First-principles data

body-centered cubic elemental potassium, P = 2 GPa by DFT (r2SCAN) => volume 55.5 Å^3/atom [experimental value: K (Im-3m) at ambient pressure: volume 75.62 Å³/atom (diffraction)]
shandite Rh3Sn2S2 by DFT (PBEsol) => mean density of states in a window of roughly ±0.2 eV centred on EF 0.572 states/eV per atom
H-phase Ti2CS, biaxial ε∥ = -2%, (0001) plane by PET-OMat-S (machine-learned potential) => strain energy 11.21 meV per atom, ⟨σ∥⟩ (tension positive) -7.391 GPa
KF (space group Fm-3m) by PBEsol+D3 => volume 18.4 Å^3/atom [experimental value: volume 19.11 Å³/atom (diffraction)]
hexagonal AgSn3 (space group No. 187) by DFT (r2SCAN) => bulk resistivity × MFP, c direction 11.77 10⁻¹⁶ Ω m²
ScNi (space group Pm-3m), at 12 GPa by PET-OMAD-S (machine-learned potential) (remark: without LO-TO splitting) => ω_max(Γ) 238 cm⁻¹
Ca3PbSe4 (space group Pm-3m) by PET-OMAD-S (machine-learned potential) => polycrystalline shear wave velocity 2.391 km s⁻¹, θD from the mean sound velocity 266.4 K
rock-salt SrSe (space group Fm-3m), -0.75% uniaxial strain along [001] by DFT (PBEsol) (remark: doubtful) => electron band mass 0.37 m_0
TiCd (space group P4/nmm), +1% biaxial strain in the (001) plane by DFT (PBEsol) => resistivity ρ at 300 K 23.4 uOhm cm
SnSi3 (space group P-4m2), -0.75% biaxial strain in the (001) plane by hybrid DFT (HSE06) => calculated minimum direct band gap 1.076 eV
hexagonal LiAuGe (space group No. 194) by DFT (PBEsol) => ρ_calc 9.407 g/cm3, mean nearest-neighbor separation 2.663 Å, a-axis length 4.412 Å, lattice parameter c 5.792 Å, average nearest-neighbor distance at the 7-coordinate Au site 2.756 Å
Ti2WRu3 (space group P4/mmm) by DFT (r2SCAN) => mean density of states in a window of roughly ±0.2 eV centred on EF 0.564 states/eV per atom, isotropically averaged Drude plasma energy 4.819 eV, ħω_p,ab 5.290 eV, c-axis Drude plasma frequency 3.702 eV, ρ0λ averaged over transport directions 10.71 10⁻¹⁶ Ω m², basal-plane ρλ 9.407 10⁻¹⁶ Ω m²
AuCu3-type LuPt3 by DFT (r2SCAN) => resistivity ρ at 300 K 15.3 uOhm cm
fcc metallic silver, biaxial ε∥ = -0.75%, (001) plane by DFT (PBE) => basal-plane ρλ 8.648 10⁻¹⁶ Ω m², bulk resistivity × MFP, c direction 8.579 10⁻¹⁶ Ω m², strain energy 0.376 meV per atom, ⟨σ∥⟩ (tension positive) -0.523 GPa
trigonal TaNbC (space group No. 164), superlattice period 2 + 2 by DFT (r2SCAN) => E_f -0.68 eV atom⁻¹
Ta3Ni (space group Pm-3m) by EAM (force field) => volume 15.2 Å^3/atom
cubic HfPtSi (space group No. 216) by DFT (PBEsol) (remark: without LO-TO splitting) => ω_max(Γ) 262 cm⁻¹
tetragonal ordered Ga0.5Al0.5N (space group No. 129) by TPSS => volume 9.0 Å^3/atom
hexagonal LaRuSi (space group No. 194) by PET-OMAD-S (machine-learned potential) => volume 20.9 Å^3/atom [experimental value: LaRuSi (P4/nmm): volume 20.92 Å³/atom (diffraction)]
trigonal TaWC (space group No. 156), cell parameters taken from TaNbC by DFT (r2SCAN) => basal-plane ρλ 11.58 10⁻¹⁶ Ω m², bulk resistivity × MFP, c direction 10.15 10⁻¹⁶ Ω m²
trigonal BaGaSnH (space group No. 156) by DFT (PBEsol) => calculated energy gap 0.29 eV
rhombohedral KO3Br (space group No. 160) by DFT-LDA => volume 15.2 Å^3/atom [experimental value: volume 16.95 Å³/atom (diffraction)]
hexagonal Ti2Mg (space group No. 194) by DFT-LDA (remark: doubtful: it includes the strain energy of another functional's geometry) => E_f 0.30 eV atom⁻¹
wurtzite CdS (space group P63mc) by PBEsol on HSE06 bands + spin-orbit coupling => orientation-averaged electron mobility at 300 K 382.0 cm²/(V s), 300 K electron mobility parallel to the basal plane 389.7 cm²/(V s), mobility of electrons parallel to the c axis at T = 300 K 366.5 cm²/(V s), direction-averaged hole drift mobility at 300 K 25.04 cm²/(V s), μh,ab (300 K) 27.63 cm²/(V s), c-axis hole mobility at 300 K 19.87 cm²/(V s) [experimental value: electron mobility 340 cm²/(V s) (wurtzite), electron mobility 265 cm²/(V s) (in the basal plane, 295 K, drift mobility, time of flight), electron mobility 250 cm²/(V s) (295 K), hole mobility 50 cm²/(V s) (hexagonal, 300 K, highest reported), hole mobility 15 cm²/(V s) (in the basal plane, 295 K, drift mobility, time of flight), hole mobility 50 cm²/(V s) (wurtzite, 300 K)]
tetragonal ZrHfCN (space group No. 123) by AM05 => volume 12.0 Å^3/atom
AlSb (space group F-43m) by GW (G0W0 from PBE) => calculated energy gap 1.70 eV [experimental value: band gap 1.63 eV (zincblende)]
rhombohedral ordered In0.5Al0.5P (space group No. 166), cell parameters taken from InGaP2 by DFT (PBEsol) => basal-plane ρλ 13.40 10⁻¹⁶ Ω m², bulk resistivity × MFP, c direction 9.604 10⁻¹⁶ Ω m²
CuAu-ordered In0.5Ga0.5P (space group No. 115), biaxial ε∥ = -2%, (001) plane by DFT (PBEsol) => elastic stiffness coefficient c13 61.11 GPa, elastic stiffness coefficient c33 128.7 GPa, elastic stiffness coefficient c44 51.47 GPa, strain energy 6.524 meV per atom, ⟨σ∥⟩ (tension positive) -2.340 GPa, νH 0.289
O3-NaRhO2 (space group R-3m), -4.5% biaxial strain in the (0001) plane by DFT (PBEsol) => out-of-plane strain ε⊥ for the (0001) orientation 4.555 %
MgTiB4 (space group Pmmm) by DFT (PBE) (remark: doubtful: it includes the strain energy of another functional's geometry) => mixing energy relative to MgB2 and TiB2 in the P6/mmm structure 62.28 meV per atom
trigonal Al5BN6 (space group No. 157) by DFT (PBEsol) => ρ_calc 3.311 g/cm3, mean nearest-neighbor separation 1.762 Å, a-axis length 5.247 Å, lattice parameter c 4.832 Å, average nearest-neighbor distance around Al (CN = 4) 1.891 Å, average nearest-neighbor distance around B (CN = 4) 1.625 Å
hexagonal ordered Ge0.5Si0.5C (space group No. 187), -3% uniaxial deformation along [1-100] by r²SCAN+D3(BJ) => calculated energy gap 1.91 eV